Computed values

At the mBEEF level, the beryllium cadmium selenide BeCdSe₂ (No. 8) (-2.25% (010) biaxial strain) shows a cell volume per atom of 21.8 Å3/atom.

At the r2SCAN level, Nb4Cu (C2/m) shows a ⟨d⟩ from the Cu site to its 14 NNs of 2.984 angstrom.

At the r2SCAN-L level, fct iron platinum shows a density of electronic states g(E) within roughly 0.2 eV on either side of the Fermi level of 0.656 states/eV per atom, a Fermi velocity averaged over the Fermi surface of 4.990 10⁵ m/s, a spin polarization near E_F of -46.39 % and a maximum site-projected spin moment of 3.045 μ_B. Measurements on it find an ordered moment of 2.8 μB (for Fe, by neutron diffraction, on a bulk sample).

According to HSE06, the zirconium titanium carbide ZrTiC₂ (No. 123) has a density of electronic states g(E) within roughly 0.2 eV on either side of the Fermi level of 0.095 states/eV per atom.

At the HISS level, CdIr₂Sn₂ intermetallic (No. 164) (+2% (0001) biaxial strain) shows a cell volume per atom of 19.5 Å3/atom.

At the r2SCAN level, tin monophosphide (No. 107) shows an elastic stiffness constant C13 of 24.57 GPa, an elastic stiffness constant C33 of 91.48 GPa, an elastic stiffness constant C44 of 26.01 GPa, a Hill-averaged Poisson ratio of 0.239, a v_L (polycrystal) of 4.717 km/s and a polycrystalline shear wave velocity of 2.761 km/s.

At the r2SCAN+D3(BJ) level, ScIn3AlN5 (R3m) (+2% uniaxial strain along [1-100]) shows a calculated band gap of 0.78 eV.

According to LDA, YNi2In (P63/mmc) has a density of electronic states g(E) within roughly 0.2 eV on either side of the Fermi level of 0.681 states/eV per atom.